Simulation summary

Experimentally, NaTaO3 (perovskite, Pnma) at ambient pressure has a band gap of 4.0 eV (powder, solid-state synthesis at 850 °C).
Q: What does HSE06@PBE give for cubic NaTaO3 [Pm-3m] (at 4 GPa)?
A: The calculated band gap Eg is 4.18 eV.

Q: What does HSEsol give for Al2PAs [P3m1] (+1% uniaxial strain along [11-20])?
A: The calculated band gap Eg is 1.83 eV.

In experiments on unstrained La2S3 (phase not stated), the band gap is 2.77 eV.
Task: estimate the LDA result for alpha-La2S3 (biaxial ε∥ = +1.5%, (001) plane).
Answer: calculated band gap Eg 0.76 eV

Q: What does optB88-vdW give for orthorhombic NbO6PbSnZr [Imm2] (+1.5% uniaxial deformation along [100])?
A: The calculated band gap Eg is 0.00 eV.

In experiments on GaP (P63mc), the band gap is 2.19 eV (nanostructure, film, 10 K, photoluminescence excitation).
Q: What does PBE0@PBE give for wurtzite GaP [P63mc] (+2.4% uniaxial strain along [11-20])?
A: The calculated band gap Eg is 2.43 eV.

Task: estimate the PBE result for Ta5W2C7 [R-3m] (+2.25% biaxial strain in the (0001) plane, other dimensions held).
Answer: calculated band gap Eg 0.00 eV

In experiments on unstrained CFKO3Sr (P-6m2), the optical gap is 6.36 eV (single crystal, UV transmission cut-off wavelength).
Q: What does HSE06@PBE give for hexagonal CFKO3Sr [P-6m2] (+0.75% uniaxial deformation along [0001])?
A: The calculated band gap Eg is 5.97 eV.

Q: What does HSE06@PBE give for a 2D sheet of B3NP2?
A: The calculated band gap Eg is 1.52 eV.

Task: estimate the r²SCAN+D3(BJ) result for tetragonal F4PbSr [P4/nmm] (at the lattice parameters of BaPbF4).
Answer: calculated band gap Eg 4.78 eV

As measured, O3Y2 (Ia-3) has a band gap of 5.6 eV (approximate value).
Q: What does PBE0@PBE give for monoclinic O3Y2 [P21/m]?
A: The calculated band gap Eg is 5.29 eV.

Task: estimate the PBE result for orthorhombic O4PtRu [Cmmm] (+1% uniaxial deformation along [010]).
Answer: calculated band gap Eg 0.00 eV

Task: estimate the LDA result for CdZnS2 [P63mc] (+2% biaxial strain in the (10-10) plane).
Answer: calculated band gap Eg 1.24 eV

Task: estimate the HSE06@PBE result for orthorhombic ORb [Immm].
Answer: calculated band gap Eg 3.44 eV

Q: What does PBEsol give for tetragonal FeMnNi [I4mm] (+2.25% uniaxial deformation along [001]) (remark: not the ground state)?
A: The calculated band gap Eg is 0.00 eV.

Q: What does GW (G0W0 from PBEsol) give for ScGaAl2N4 [P3m1] (-0.75% biaxial strain in the (0001) plane)?
A: The calculated band gap Eg is 4.44 eV.

Task: estimate the HSE06@PBE result for Mg2Cd3Hg3Te8 [P222].
Answer: calculated band gap Eg 1.19 eV

Experiment gives MgN2Si (Pna21) a band gap of 5.6 eV (X-ray emission and absorption).
Task: estimate the PBE result for hexagonal MgN2Si [P-6m2].
Answer: calculated band gap Eg 0.32 eV

Task: estimate the HSE06@PBE result for GeSi5 [Imm2] (+1.2% shear strain between [100] and [001]).
Answer: calculated band gap Eg 1.05 eV

Task: estimate the PBEsol result for Fe2Co3Pt3 [P4mm] (+1% uniaxial strain along [100]).
Answer: calculated band gap Eg 0.00 eV

Q: What does HSEsol give for monoclinic In2O7Si2 [C2/m]?
A: The calculated band gap Eg is 4.37 eV.

Q: What does PW91 give for trigonal N2VW [P3m1] (+5.4% [1-100]/[11-20] shear strain)?
A: The calculated band gap Eg is 0.00 eV.

When O4SnW (Pnna) is measured, the band gap is 1.7 eV (α, orthorhombic).
Task: estimate the PBE result for orthorhombic O4SnW [Pnna].
Answer: calculated band gap Eg 1.15 eV

Q: What does PBE0 give for rhombohedral Bi3Sb5 [R3m] (remark: doubtful: the k-points may have missed a band edge, or a crossing of bands)?
A: The calculated band gap Eg is 0.94 eV.

Task: estimate the PBE+D3 result for tetragonal ordered Mg0.75Zn0.25O [P4/mmm] (at a pressure of 10 GPa).
Answer: calculated band gap Eg 2.94 eV

Task: estimate the GLLB-SC result for tetragonal BaO2 (biaxial ε∥ = -1%, (110) plane).
Answer: calculated band gap Eg 5.51 eV

Q: What does HSE06@PBE give for orthorhombic LaNaO6Zr2 [Pmm2]?
A: The calculated band gap Eg is 5.44 eV.

Task: estimate the HSE06 result for trigonal Bi2InTl [P3m1].
Answer: calculated band gap Eg 0.00 eV

Q: What does HSE06@PBE give for a 2D sheet of PtSSe3Zr (in-plane εxx = εyy = -1.5%)?
A: The calculated band gap Eg is 1.09 eV.

Q: What does PBE give for a sheet of BiSb3Te6 (+1% biaxial strain in its plane)?
A: The calculated band gap Eg is 0.62 eV.

Task: estimate the HSEsol result for trigonal Bi2CuLaSe5 [P3m1].
Answer: calculated band gap Eg 0.59 eV

Q: What does optB88-vdW give for WMoAsP [Pmm2] (+1.5% uniaxial strain along [010])?
A: The calculated band gap Eg is 0.00 eV.

As measured, unstrained ReSSe (alloy, P-1) has an optical gap of 1.39 eV (exciton peak in optical absorption).
Task: estimate the GLLB-SC result for ReSSe [P-1] (-1% biaxial strain in the (001) plane).
Answer: calculated band gap Eg 1.66 eV